Calculated properties

We ran RPA on tetragonal CaWO4 (calcium tungsten oxide) in I4_1/a (on the r2SCAN structure) and found that its enthalpy of formation is -2.8 eV/atom. As measured, it has a formation enthalpy of -381.5 kcal/mol (298 K, hydrogen reduction equilibrium).
We ran vdW-DF3-opt2 on orthorhombic Tm2ZnS4 in Pnma and found that its enthalpy of formation is -1.8 eV/atom.
We ran rev-vdW-DF2 on orthorhombic SrGa2S4 (strontium thiogallate) in Fddd and found that its enthalpy of formation is -1.2 eV/atom.
When cuprostibite (dicopper antimonide) is calculated with revPBE+D3, the enthalpy of formation is 0.0 eV/atom. As measured, it has a formation enthalpy of -12 kJ/mol (thermochemical compilation).
When scheelite-type lead(II) tungstate is calculated with PBE+D3 (remark: D3 may have made this false), the enthalpy of formation is -2.0 eV/atom. When PbWO4 (I41/a) is measured, the formation enthalpy is -1121 kJ/mol (tetragonal).
We ran HSE06 on berthierite (FeSb2S4) in Pnma and found that its enthalpy of formation is -0.4 eV/atom. Experimentally, it has a formation enthalpy of -256.2 kJ/mol (298.15 K, critical compilation of equilibrium and calorimetric data).
When MgO in Fm-3m is calculated with r2SCAN, the enthalpy of formation is -3.0 eV/atom. Measurements on MgO (Fm-3m) find a formation enthalpy of -601.7 kJ/mol (NaCl type, 298 K).
When Na2CdSnS4 in C2 is calculated with LAK, the enthalpy of formation is -1.0 eV/atom.